According to PBE+D3(BJ), tetragonal CaK₂H₂Cl₂ (P4/mmm, no. 123) has an electron effective mass of 0.83 m₀.
At the PBEsol+D3 level, hexagonal AlGaIn₂O₆ (P-6m2, no. 187) shows a volume per atom of 11 Å³ per atom.
At the PBEsol level, hexagonal VNbN₂ (P-6, no. 174) (+1.5% biaxial strain in the (0001) plane) shows a strain along the (0001) plane normal of -0.473 %.
According to PBEsol, trigonal Al₂Cr₃TiC₂ (P3m1, no. 156) (+3% uniaxial strain along [11-20]) has a cell length a of 2.878 angstrom, a cell length c of 12.72 angstrom, a volumetric mass density of 5.045 g/cm^3, an average nearest-neighbor distance of 2.129 angstrom, a shortest bond length from C to its first coordination sphere of 1.937 angstrom and a distance from C to its farthest first-shell neighbor of 2.074 angstrom.
According to MACE-MPA-0 (machine-learned potential), tetragonal Al₂CuAg₂Ir (P-4m2, no. 115) (at 16 GPa) has a volume per atom of 16 Å³ per atom.
According to PBE, cubic antimony (Pm-3m, no. 221) has a volume per atom of 30 Å³ per atom. Experimentally, Sb (Pm-3m) has a volume of 31.55 Å³/atom (diffraction).
According to r²SCAN, tetragonal TiNaAs (P4/nmm, no. 129) has a bulk elastic modulus of 49 GPa.
At the PET-OMat-S (machine-learned potential) level, trigonal Cu₂Li (P-3m1, no. 164) shows a lowest optical-branch frequency at the BZ center (negative for an imaginary mode) of 80.82 cm-1.